Calculated properties

B2 MgSc(110) surface in Pm-3m, 5.0 Å thick layer by PBEsol (remark: doubtful) => density of states at the Fermi level 1.716 states/eV per atom
ordered HgSe0.8Te0.2(100) surface in I-4m2, 8.8 Å thick layer by LAK => calculated smallest direct gap 0.774 eV
TaInSe2(11-20) surface in P-6m2, 6.8 Å thick layer by PBEsol => surface energy 0.94 J/m2
MgAg3(100) surface in I4/mmm, 8.1 Å thick layer by PBE => work function 4.09 eV
ordered Cs0.5K0.5NbO3 in P4/mmm by r2SCAN => volume 13.4 Å³/atom
theta-alumina(001) surface, 5.5 Å thick layer by PBEsol => electron affinity 3.58 eV; vs experiment: Al2O3 (phase not stated): electron affinity = 1.92 eV
ZrAsPS6 in Pm by PBE => volume 27.2 Å³/atom
YSc3In2P6 in C2/m by LDA (remark: doubtful: it includes the strain energy of another functional's geometry) => energy of formation -0.96 eV/atom
In3Ga3Se4Te2 in Cm, two-dimensional (2D) nanosheet, 2-layer-thick film by revTPSS => mean electron mass 0.16 m_e
GeSc2SeTe3(010) surface in Imm2, 8.6 Å thick layer by r2SCAN => ionization energy 4.40 eV
nickel monoaluminide(100) surface in C2/m, 21.4 Å thick layer by r²SCAN+rVV10 => work function 4.61 eV; vs experiment: NiAl (CsCl structure (B2), Pm-3m): work function = 4.81 eV ((110) face, photoemission low-energy cutoff)
YScIn2N4 in Pmm2 by PET-MAD-S 1.6 (machine-learned potential) => energy of formation -1.01 eV/atom
Sn2S3Se in Cm, sheet, 1 layer by LDA => cleavage energy 0.22 J/m2
ordered Al0.5Ga0.5P in P-4m2 by PBEsol+D3(BJ) => volume 20.1 Å³/atom
ordered Ga0.5Al0.5P0.5Sb0.5(11-20) surface in P3m1, 6.1 Å thick layer by PET-OMat-S (machine-learned potential) => surface energy 0.45 J/m2
LiCuIn2Se4 in I-4, neutral Cu antisite on the In site (Cu_In) (site 2 of 2), 32-atom host supercell by PBE => mean outward shift of the defect site's first shell of neighbours -0.180 Å, largest shift of a host atom 0.185 Å